DFT results

| crystal | space group | experiment | method | bulk modulus [GPa] |
|---|---|---|---|---|
| HfTaN2 | Pbcm | - | r2SCAN | 312 |
| PtZr2Se6 | P-31m, #162 | - | r2SCAN+rVV10 | 30 |
| CsRb2TaTe4 | Pnma | - | r2SCAN+rVV10 | 14 |
| Bi4SeS2 | R-3m | - | r2SCAN+rVV10 | 39 |
| Cs2Te2 | Pbam, #55 | - | r2SCAN+rVV10 | 16 |
| YZrNbB6 | P6mm, #183 | - | r2SCAN | 230 |
| Ni3As | I-4, #82 | - | PBEsol | 198 |
| BaSr2HgHf2Zr2O12 | C2, #5 | - | r2SCAN | 166 |
| NaLiBe2As2 | P4/nmm | - | r2SCAN | 52 |
| Y3Pd7Au2 | P4/mmm, #123 | - | r2SCAN+rVV10 | 145 |
| Mg2Ni3O5 | P21/m, #11 | - | r2SCAN+U | 192 |
| LaBi2 | Cmce, #64 | - | r2SCAN+rVV10 | 54 |
| Ru2ZnB2 | Cmmm | - | r2SCAN | 217 |
| geikielite (MgTiO3) | R-3 | bulk modulus = 161 GPa (single crystal, high-pressure single-crystal X-ray diffraction) | r2SCAN | 179 |
| NaTaTeO6 | Imma, #74 | - | r2SCAN | 127 |
| Pt2Al3O6H | P-3m1 | - | r2SCAN+D4 | 232 |
| W2Tc5Ge2 | I4/mmm, #139 | - | r2SCAN | 278 |
| α-Hg2MoO4 | C2/c | - | r2SCAN+rVV10 | 68 |
| Rb2ZnGaAs2Br | I-4m2, #119 | - | r2SCAN | 27 |
| NaNiGa2Al4 | P4/mmm, #123 | - | PBEsol | 75 |
| MoRe3O8 | P2, #3 | - | PBEsol | 292 |
| Tb5P2S3 | Immm, #71 | - | r2SCAN | 98 |
| BaTa2O6 | Fm-3m | - | r2SCAN | 190 |
| PdBe4B | R3m, #160 | - | r2SCAN | 176 |